Simulation summary

## tetragonal ZrGa₂Si (P4/mmm)
PET-MAD-S 1.6 (machine-learned potential) results
shear modulus (Hill average): 23.91 GPa
Young's modulus (Hill average): 65.71 GPa
elastic constant C11: 151.6 GPa
elastic constant C12: 70.32 GPa
elastic constant C13: 76.22 GPa
elastic constant C33: 82.82 GPa

## Cd3SbClI2 (Pm)
MACE-MPA-0 (machine-learned potential) results
shear modulus (Hill average): 5.36 GPa
Young's modulus (Hill average): 14.17 GPa
Poisson's ratio (Hill average): 0.321
longitudinal speed of sound in a polycrystal: 2.156 km/s
transverse speed of sound in a polycrystal: 1.106 km/s
elastic Debye temperature: 107.4 K

## TaTi3C2N2 (I4/mmm)
PET-OMAD-S (machine-learned potential) results
shear modulus (Hill average): 169.2 GPa
Young's modulus (Hill average): 415.7 GPa
elastic constant C11: 569.1 GPa
elastic constant C12: 95.05 GPa
elastic constant C13: 101.3 GPa
elastic constant C33: 564.5 GPa

## NaIrSe2 (R-3m)
PET-OMAD-S (machine-learned potential) results
shear modulus (Hill average): 27.84 GPa
Young's modulus (Hill average): 71.66 GPa
elastic constant C11: 140.5 GPa
elastic constant C12: 49.18 GPa
elastic constant C13: 33.17 GPa
elastic constant C33: 54.65 GPa

## delafossite copper indium oxide
PET-OMAD-S (machine-learned potential) results
shear modulus (Hill average): 32.43 GPa
Young's modulus (Hill average): 89.93 GPa
highest zone-centre vibration of the computed cell: 651.1 cm⁻¹
Poisson's ratio (Hill average): 0.387
longitudinal speed of sound in a polycrystal: 5.237 km/s
transverse speed of sound in a polycrystal: 2.252 km/s

## orthorhombic ordered Mg₀.₂₅Hg₀.₅Zn₀.₂₅Te (Pmm2)
MACE-MPA-0 (machine-learned potential) results
shear modulus (Hill average): 14.68 GPa
Young's modulus (Hill average): 38.86 GPa
Poisson's ratio (Hill average): 0.323
longitudinal speed of sound in a polycrystal: 3.059 km/s
transverse speed of sound in a polycrystal: 1.563 km/s
elastic Debye temperature: 160.0 K

## rhombohedral CaZn₃O₄ (R-3m)
rigid-ion Morse (force field) results
shear modulus (Hill average): 87.42 GPa
Young's modulus (Hill average): 222.4 GPa
elastic constant C11: 263.9 GPa
elastic constant C12: 113.0 GPa
elastic constant C13: 100.6 GPa
elastic constant C33: 310.0 GPa

## cubic lutetium pyrosilicate (Lu₂Si₂O₇) (Fd-3m)
MACE-MPA-0 (machine-learned potential) results
shear modulus (Hill average): 119.8 GPa
Young's modulus (Hill average): 305.0 GPa
elastic constant C11: 429.6 GPa
elastic constant C12: 121.2 GPa
elastic constant C44: 101.1 GPa
Poisson's ratio (Hill average): 0.273
expt.: Lu2Si2O7 (C2/m): Young's modulus = 178 GPa

## tetragonal Sc₂PtAg (P4/mmm)
HSE06 results
shear modulus (Hill average): 38.40 GPa
Young's modulus (Hill average): 102.5 GPa
elastic constant C11: 156.0 GPa
elastic constant C12: 85.49 GPa
elastic constant C13: 86.60 GPa
elastic constant C33: 115.5 GPa

## tetragonal Ag₂AsPN₄ (I-4)
PET-OMAD-S (machine-learned potential) results
shear modulus (Hill average): 55.82 GPa
Young's modulus (Hill average): 150.2 GPa
highest zone-centre vibration of the computed cell: 908.0 cm⁻¹
Poisson's ratio (Hill average): 0.345
longitudinal speed of sound in a polycrystal: 5.979 km/s
transverse speed of sound in a polycrystal: 2.904 km/s

## tetragonal AuGaTe₂ (I-42d)
PET-OMat-S+D3(BJ) (machine-learned potential) results
shear modulus (Hill average): 19.26 GPa
Young's modulus (Hill average): 51.51 GPa
elastic constant C11: 70.09 GPa
elastic constant C12: 45.67 GPa
elastic constant C13: 44.39 GPa
elastic constant C33: 65.29 GPa

## Ga2AlBSb4 (R3m)
PET-MAD-S 1.6 (machine-learned potential) results
shear modulus (Hill average): 35.01 GPa
Young's modulus (Hill average): 87.18 GPa
elastic constant C11: 103.4 GPa
elastic constant C12: 32.23 GPa
elastic constant C13: 28.59 GPa
elastic constant C33: 128.8 GPa

## Ga3AlAs2Sb2 (P3m1)
PBEsol results
shear modulus (Hill average): 33.14 GPa
Young's modulus (Hill average): 83.83 GPa
elastic constant C11: 107.1 GPa
elastic constant C12: 41.95 GPa
elastic constant C13: 27.31 GPa
elastic constant C33: 127.7 GPa

## MgRu2ZnGa2 (P-3m1)
PET-MAD-S 1.6 (machine-learned potential) results
shear modulus (Hill average): 53.47 GPa
Young's modulus (Hill average): 142.2 GPa
elastic constant C11: 253.4 GPa
elastic constant C12: 102.2 GPa
elastic constant C13: 81.29 GPa
elastic constant C33: 221.7 GPa

## orthorhombic Cu₄Al₃ (Immm)
PET-OMat-S (machine-learned potential) results
shear modulus (Hill average): 45.12 GPa
Young's modulus (Hill average): 120.0 GPa
Poisson's ratio (Hill average): 0.330
longitudinal speed of sound in a polycrystal: 5.423 km/s
transverse speed of sound in a polycrystal: 2.735 km/s
elastic Debye temperature: 386.5 K

## Cd2VO4 (C2/m)
PBEsol results
shear modulus (Hill average): 35.44 GPa
Young's modulus (Hill average): 97.24 GPa
highest zone-centre vibration of the computed cell: 659.2 cm⁻¹
largest spin moment on one atom: 0.819 μB
Poisson's ratio (Hill average): 0.372
longitudinal speed of sound in a polycrystal: 5.299 km/s

## orthorhombic Ru₃Zn (Pmmm)
SevenNet-0 (machine-learned potential) results
shear modulus (Hill average): 41.50 GPa
Young's modulus (Hill average): 117.9 GPa
Poisson's ratio (Hill average): 0.421
longitudinal speed of sound in a polycrystal: 5.263 km/s
transverse speed of sound in a polycrystal: 1.943 km/s
elastic Debye temperature: 273.0 K

## rhombohedral Sr₂MgAu (R3m)
PET-OMat-S (machine-learned potential) results
shear modulus (Hill average): 7.83 GPa
Young's modulus (Hill average): 20.52 GPa
elastic constant C11: 32.75 GPa
elastic constant C12: 18.18 GPa
elastic constant C13: 11.64 GPa
elastic constant C33: 20.79 GPa

## PoSe2 (C2/m)
PET-MAD-S 1.6+D3(BJ) (machine-learned potential) results
shear modulus (Hill average): 10.33 GPa
Young's modulus (Hill average): 27.39 GPa
Poisson's ratio (Hill average): 0.325

## tetragonal LaTiPt₂Zn (I-4m2)
SevenNet-l3i5 (machine-learned potential) results
shear modulus (Hill average): 17.22 GPa
Young's modulus (Hill average): 49.05 GPa
elastic constant C11: 117.5 GPa
elastic constant C12: 98.33 GPa
elastic constant C13: 98.76 GPa
elastic constant C33: 157.3 GPa

## orthorhombic In₆As₅Sb (Pmm2)
PBEsol results
shear modulus (Hill average): 24.98 GPa
Young's modulus (Hill average): 64.76 GPa
Poisson's ratio (Hill average): 0.296
Vickers hardness (empirical estimate): 3.771 GPa
longitudinal speed of sound in a polycrystal: 3.921 km/s
transverse speed of sound in a polycrystal: 2.109 km/s

## rhombohedral PbGe₄SSe₄ (R3m)
PET-OMat-S (machine-learned potential) results
shear modulus (Hill average): 19.14 GPa
Young's modulus (Hill average): 48.34 GPa
elastic constant C11: 77.73 GPa
elastic constant C12: 22.02 GPa
elastic constant C13: 24.48 GPa
elastic constant C33: 33.56 GPa

## monoclinic Sr₂MnZnO₂S₂ (Cm)
PET-OMat-S (machine-learned potential) results
shear modulus (Hill average): 27.51 GPa
Young's modulus (Hill average): 71.61 GPa
Poisson's ratio (Hill average): 0.301
longitudinal speed of sound in a polycrystal: 4.918 km/s
transverse speed of sound in a polycrystal: 2.623 km/s
elastic Debye temperature: 319.7 K

## tetragonal ordered HgS₀.₂₅Se₀.₅Te₀.₂₅ (I-42m)
PBEsol results
shear modulus (Hill average): 14.45 GPa
Young's modulus (Hill average): 39.58 GPa
elastic constant C11: 61.29 GPa
elastic constant C12: 45.45 GPa
elastic constant C13: 45.58 GPa
elastic constant C33: 60.80 GPa